Simulation summary

Calculations on TiNiGe (space group Pnma) with r2SCAN yield a volume per atom of 13.7 Å3/atom. With revTPSS, we obtain for iron monoaluminide (space group P4/mmm, no. 123) a volume per atom of 11.7 Å3/atom. As measured, FeAl (Pm-3m) has a volume of 12.32 Å³/atom (diffraction).